Calculated properties

Q: What does GLLB-SC give for Cl4 Zr1 (P2/c)?
A: The electron band mass is 2.84 mₑ.

Task: estimate the MACE-MPA-0 (machine-learned potential) result for HfZrGeSiO8 (I-4) (1 + 1 superlattice).
Answer: C44 72.98 GPa, maximum zone-centre vibrational frequency of the computational cell 795.6 1/cm, polycrystalline Poisson's ratio ν (Hill average) 0.317, longitudinal wave speed cL in a polycrystal 7.135 km/s, speed of sound (shear waves, polycrystal) 3.696 km/s and θD^el 563.8 K

Task: estimate the DFT-PBEsol result for YIrAl (Imma).
Answer: formation energy from the elements -0.8 eV atom⁻¹

Experimentally, As1 Ga1 (F-43m) has a volume of 22.59 Å³/atom (diffraction).
Q: What does GFN1-xTB (tight binding) give for As1 Ga1 (R-3m)?
A: The volume per atom is 25 A^3/atom.

Task: estimate the DFT-PBEsol result for B2 Nb1 O8 Ta1 (Pmma) (superlattice period 2 + 2) (remark: doubtful).
Answer: electron band mass 2.50 mₑ

Q: What does optB88-vdW give for Ca1 Mg1 Si1 (Pnma) (remark: doubtful: it includes the strain energy of another functional's geometry)?
A: The formation energy from the elements is -0.5 eV atom⁻¹.

Q: What does DFT-HSE06 give for a sheet of InSe (two layers, turned 180°, Se over a hollow)?
A: The ionisation energy is 6.1 eV.

Task: estimate the rVV10 result for Bi3 La4 Sb1 (Pm-3m) (remark: doubtful: it includes the strain energy of another functional's geometry).
Answer: formation energy from the elements -1.1 eV atom⁻¹

Task: estimate the DFT-PBEsol result for H1 La1 O2 (P21/m).
Answer: formation energy from the elements -2.7 eV atom⁻¹

Task: estimate the DFT-PBEsol result for Ge1 S1 Sn1 Te1 (P4mm).
Answer: formation energy from the elements -0.3 eV atom⁻¹

Task: estimate the DFT-PBEsol result for Cr1 N2 Ti1 (P4/nmm) (superlattice period 4 + 4) (remark: not the ground state).
Answer: density of states N(E) averaged over approximately EF ± 0.4 eV 0.612 states/eV per atom, spin polarisation of the electronic states near the Fermi level 29.67 % and largest local spin magnetic moment μ_spin 1.932 Bohr magnetons

Task: estimate the DFT-r2SCAN result for Zn2SSe (P3m1).
Answer: formation energy from the elements -0.9 eV atom⁻¹